Calculated properties

With HSE06 hybrid DFT, we obtain for arsenopyrite-type FeSbS a computed band gap of 1.31 eV.

With r²SCAN+U, we obtain for CrTi7F24 (P-1) a formation energy of -3.60 eV per atom.

Calculations on the (10-12) surface of ZnTi4N3 (P63/mmc) with DFT-LDA yield a surface energy of 2.22 J/m².

Calculations on Y2(SO4)3 (R-3c) with r2SCAN meta-GGA yield a density of 2.66 g/cm³, an energy above competing phases of -106 meV/atom and a cohesive energy of 5.33 eV/atom. In experiments on Y2(SO4)3 (phase not stated), the density is 2.606 g/cm³.

With r2SCAN meta-GGA, we obtain for Sr2CaAg (Pnma) a shear modulus of 9 GPa and a Young's modulus of 23 GPa.

Calculations on Er3Cu4Si4 (Immm) with r2SCAN meta-GGA yield a volume of 16.3 Å³ per atom.

With r2SCAN meta-GGA, we obtain for a neutral sulfur monovacancy in CdAlSbS (Pna21) a change of the net moment by a vacancy of 0.00 μB.

Calculations on Ti3Cu4Al2 (P-3m1) (no spin) with r2SCAN meta-GGA yield a volume of 13.9 Å³ per atom.

With r²SCAN+rVV10, we obtain for ScPd2Au (Pmmn) a shear modulus of 50 GPa and a Young's modulus of 137 GPa.

With r2SCAN meta-GGA, we obtain for Cu16Zn8Sn7MoS32 (I-4) a density of 4.60 g/cm³, an energy above competing phases of 24 meV/atom and a cohesive energy of 3.65 eV/atom.

Calculations on SrAg6Sn2 (P4/mmm) with r2SCAN meta-GGA yield a density of 8.13 g/cm³, an energy above competing phases of 37 meV/atom, a cohesive energy of 3.01 eV/atom and a states at Fermi level of 0.27 per eV per atom.

With r2SCAN meta-GGA, we obtain for CaSO4 (calcium sulfate) (I41/amd) a volume of 12.4 Å³ per atom. When CaSO4 (Cmcm) is measured, the volume is 12.71 Å³/atom (diffraction).